Computed values

| Formula | Symmetry | Case | Functional | Volume [Å³/atom] | experiment |
|---|---|---|---|---|---|
| Cd6HfO8 (cadmium hafnium oxide) | Fm-3m, No. 225 | - | r²SCAN | 14 | - |
| Ra3SrSe4 (radium strontium selenide) | Cmmm, No. 65 | - | PET-MAD-S 1.6 (machine-learned potential) | 38 | - |
| HfNb3C4 | Cmmm | - | r2SCAN+D3(BJ) | 11 | - |
| Cs3Cu3As2 (cesium copper arsenide) | R-3m, No. 166 | - | GGA-PBEsol | 29 | - |
| V-Mo compound VMo2 | I4/mmm, No. 139 | - | GGA-PBEsol | 14 | - |
| AgHg2InSe4 (silver mercury indium selenide) | I-42m, No. 121 | - | r2SCAN+D3(BJ) | 28 | - |
| magnesium hafnate | R-3, No. 148 | - | SCAN+rVV10 | 11 | - |
| InAl3P4 (indium aluminum phosphide) | Amm2, No. 38 | 3 GPa | HSE | 21 | - |
| W-Rh compound W3Rh | Immm, No. 71 | - | PET-OMat-S (machine-learned potential) | 16 | - |
| Hf2SiGeO8 | I-4m2 | - | GGA-PBEsol | 11 | - |
| Ti3AuN (titanium gold nitride) | P6_3/mmc, No. 194 | - | r²SCAN | 14 | - |
| bismuth dioxide | C2/c, No. 15 | -1.6% uniaxial strain parallel to [100] | HSE | 14 | unstrained BiO2 (C2/c): volume = 13.98 Å³/atom (diffraction) |
| Cd3Hg2Te5 (cadmium mercury telluride) | Imm2, No. 44 | - | r2SCAN+D3(BJ)-ATM | 35 | - |
| Sc6TeSe12 | R-3, No. 148 | - | r²SCAN | 24 | - |
| CrVO4-type indium phosphate | - | - | GGA-PBEsol | 12 | volume = 11.75 Å³/atom (diffraction) |
| LuScO2 (lutetium scandium oxide) | R-3m, No. 166 | - | SevenNet-l3i5 (machine-learned potential) | 16 | - |